Computed values

K2In2IBr5 in P1 was studied in BLYP, where its calculated Eg^dir equals 1.393 eV.
CdGeTeO6 in P312 was studied in MN15, where its calculated Eg^dir equals 6.286 eV.
Within HSE06, Mg2SiO4 in P-3m1 is found to have a calculated Eg^dir of 6.673 eV and a median energy of optical transitions of 14.55 eV. Experiment gives Mg2SiO4 (forsterite, Pnma) a band gap of 7.8 eV.
MgMoN2 in P6_3/mmc (sheared by +4.5% between the [11-20] and [0001] axes) was studied in AM05, where its calculated Eg^dir equals 1.611 eV.
Within DD-r2SCANH, LaCuOTe in P4/nmm is found to have a calculated Eg^dir of 2.368 eV. Measurements on it find a band gap of 2.31 eV (P4/nmm, 298 K, bulk).
Ba3SnS4 in Pmm2 was studied in PBEsol, where its calculated Eg^dir equals 0.931 eV.
Within SCAN0, ordered K0.5Na0.5BaBr3 in R3 is found to have a calculated Eg^dir of 6.679 eV.
Within RS-DDH, C22H12S4 in P-1 (pressure: 4 GPa) is found to have a calculated Eg^dir of 2.484 eV.
orthorhombic tridymite (SiO2) in C222_1 (+1% [100] uniaxial strain) was studied in HSEsol, where its calculated Eg^dir equals 7.351 eV. In experiments on unstrained SiO2 (P42/mnm), the optical gap is 8.75 eV (single crystal, 290 K, optical absorption threshold).
Within rVV10, C7H4BrNO in P21 (at 2 GPa) is found to have a calculated Eg^dir of 2.412 eV.
Within GW (G0W0 from r2SCAN), Mg2Zn4Se5Te in Cm is found to have a calculated Eg^dir of 2.449 eV.
Within r2SCAN, Mg2BeCd3Te6 in P3m1 is found to have a calculated Eg^dir of 1.629 eV.
Within DD-RSH-CAM, Kr in Fm-3m (pressure: 2 GPa) is found to have a calculated Eg^dir of 11.90 eV. Measurements on Kr (solid, Fm-3m) at ambient pressure find a band gap of 11.7 eV (from Wannier series limit, n=2 and 3 lines, optical exciton series).
Within DD-r2SCANH, BeCd6Te7 in R3 is found to have a calculated Eg^dir of 1.961 eV.
Hf3PtS2Se6 in P2/m (-1% uniaxial strain along [010]) was studied in HSE06+D3, where its calculated Eg^dir equals 0.885 eV, its energy relative to the unstrained structure equals 1.074 meV atom⁻¹ and its uniaxial stress (tension positive) equals -1.376 GPa.
Within HSE06@PBE, cubic K2SnCl6 ((001) plane strained biaxially by +2%, remaining dimensions unchanged) is found to have a calculated Eg^dir of 3.824 eV.
C7H5As in Pc was studied in evGW0@r2SCAN, where its calculated Eg^dir equals 5.319 eV.
Bi3O4Cl in P4/mmm (on the lattice of Bi3O4Br) was studied in HSE06, where its calculated Eg^dir equals 2.683 eV.
Within HSE06, Al5Sb3Se3 in Pmm2 is found to have a calculated Eg^dir of 1.443 eV and a mh* (harmonic average over directions) of 0.282 m_e.
C7H6N4S in P-1 was studied in TASK, where its calculated Eg^dir equals 2.452 eV.
CdZrO3 in Pnma (fixed CaZrO3 cell) was studied in HSE06, where its calculated Eg^dir equals 4.082 eV.
C14H10N4O4 in P-1 (pressure: 0.5 GPa) was studied in DD-r2SCANH, where its calculated Eg^dir equals 6.406 eV.
Sc6InGaAl4N12 in Cm was studied in GW (G0W0 from r2SCAN), where its calculated Eg^dir equals 3.581 eV.
Ba2ZnF6 in I4/mmm ((110) plane strained biaxially by -3%) was studied in DD-RSH-CAM, where its calculated Eg^dir equals 11.24 eV.
Li2HgGeS2Se2 in Fmm2 was studied in HSE06, where its calculated Eg^dir equals 2.147 eV, its VRH shear modulus G equals 17.99 GPa, its Hill Young's modulus EH equals 46.79 GPa, its Poisson's ratio (Voigt–Reuss–Hill average) equals 0.300, its longitudinal sound speed in the polycrystalline material equals 3.699 km s⁻¹ and its transverse elastic wave velocity in the polycrystal equals 1.976 km s⁻¹.
defect chalcopyrite HgGa2Se4 (+3% [001] uniaxial strain) was studied in AM05, where its calculated Eg^dir equals 0.963 eV. As measured, unstrained HgGa2Se4 (thiogallate, I-4) has a smallest direct gap of 1.95 eV (300 K, optical).
Within GW (G0W0 from r2SCAN), BeCd3S2Se2 in R3m is found to have a calculated Eg^dir of 2.052 eV.
Within r2SCAN, Sr2CaMgCl8 in Cmmm (-1% biaxial strain in the (100) plane) is found to have a calculated Eg^dir of 5.461 eV.
ordered Cd0.75Zn0.25S0.25Se0.75 in P3m1 was studied in LAK, where its calculated Eg^dir equals 1.398 eV.
Within HSE06+D3, C3H3BrN2S3 in P21/m is found to have a calculated Eg^dir of 2.591 eV.
Zn3GeS4 in Pmm2 was studied in HSE06, where its calculated Eg^dir equals 2.506 eV and its mh* (harmonic average over directions) equals 0.794 m_e.
Within vdW-DF-C09, Al5B2P2As5 in R3m ((0001) plane strained biaxially by +3%) is found to have a calculated Eg^dir of 0.374 eV.